DFT results

Within r²SCAN+D3(BJ), SbAs (space group C2/c) is found to have a V/N of 26.6 Å^3/atom. As measured, SbAs (R-3m) has a volume of 25.35 Å³/atom (diffraction).

AuAgBr5 (space group C2/m) (+0.8% equibiaxial strain in (100)) was studied in HSE06+D3(BJ) (remark: doubtful: the k-mesh, or the interpolation on it, may be too coarse), where its density of states within about 0.2 eV of the Fermi energy equals 0.072 states/eV per atom.

Within r²SCAN, AuNiSn (space group P-62m) (+0.8% equibiaxial strain in (11-20)) is found to have a V/N of 16.9 Å^3/atom.

Sc3GaAl4N8 (space group Cm) (-2% biaxial strain in the (010) plane) was studied in GW (G0W0@r²SCAN), where its theoretical direct band gap equals 4.491 eV.

Within BEEF-vdW, TaNbPd6 (space group P-6m2) (-1% biaxial strain in the (11-20) plane) is found to have a density of states within about 0.2 eV of the Fermi energy of 0.545 states/eV per atom.

Within PBEsol+D3(BJ), Ga3Se2S (space group P3m1) (-1.5% equibiaxial strain in (0001)) is found to have a hole effective mass mh* harmonically averaged over directions of 0.271 m_e, a total energy per atom referenced to zero strain of 4.396 meV per atom and a mean in-plane stress σ∥ (positive = tensile) of -2.024 GPa.

Within r²SCAN, Sr2LuBiO6 (space group C2/m) is found to have an average of the 6 shortest interatomic distances from the Bi site of 2.103 angstrom.

CuAgAl2S3Te (space group Pm) was studied in LDA (remark: doubtful: it includes the strain energy of another functional's geometry), where its relative energy taking the P1 atomic ordering with 67% unlike-species pairs as zero equals 76.07 meV per atom.

Sc3Ir2Ag3 (space group P-62m) was studied in r²SCAN, where its density of states within about 0.2 eV of the Fermi energy equals 0.434 states/eV per atom, its Hill shear modulus equals 45.54 GPa, its polycrystalline Young's modulus (Hill) equals 120.5 GPa, its elastic modulus C11 equals 182.5 GPa, its elastic modulus C12 equals 91.73 GPa and its elastic modulus C13 equals 81.63 GPa.

BeRuSi (space group I4mm) was studied in r²SCAN0, where its V/N equals 10.9 Å^3/atom.

stannite Cu2ZnGeS4 (uniaxially strained by +1% along [001]) was studied in HSE06, where its strong-absorption edge at α = 10 × 10⁴ cm⁻¹ equals 3.039 eV, its 589 nm reflectivity equals 20.83 %, its refractive index n (λ = 589 nm) equals 2.677, its imaginary refractive index (589 nm) equals 0.071, its refractive index n (λ = 193 nm) equals 2.519 and its imaginary refractive index (193 nm) equals 1.321. As measured, unstrained Cu2ZnGeS4 (phase not stated) has a refractive index of 2.65 (at 886 nm, at photon energy 1.4 eV).

PtCoGeSi (space group Pm) was studied in r²SCAN, where its density equals 10.62 g/cm^3, its average nearest-neighbor distance equals 2.330 angstrom, its unit-cell parameter a equals 5.357 angstrom, its b equals 3.441 angstrom, its cell parameter along the c axis equals 6.018 angstrom and its ∠(a, c) of the conventional cell equals 90.61 deg.

Within r²SCAN+rVV10, Ti10TaNb (space group C2/m) (+3.6% biaxial strain in the (001) plane) is found to have a density of states within about 0.4 eV of the Fermi energy of 1.548 states/eV per atom, a total energy per atom referenced to zero strain of 7.682 meV per atom and a mean in-plane stress σ∥ (positive = tensile) of 2.170 GPa.

Within HSE06+D3, CO2 (space group Cmce) (pressure: 0.5 GPa) is found to have a V/N of 14.4 Å^3/atom. As measured, CO2 (Pa-3) at ambient pressure has a volume of 14.82 Å³/atom (150 K, diffraction).

Within PBEsol+SOC, FeCo2Rh (space group I-4m2) is found to have a density of states within about 0.2 eV of the Fermi energy of 1.568 states/eV per atom, a highest spin moment of any atom of 2.484 Bohr magnetons and a largest single-atom μ_orb (magnitude) of 0.075 Bohr magnetons.

Sn2Ge3SSe4 (space group R3m) was studied in r²SCAN, where its hole effective mass mh* harmonically averaged over directions equals 0.394 m_e.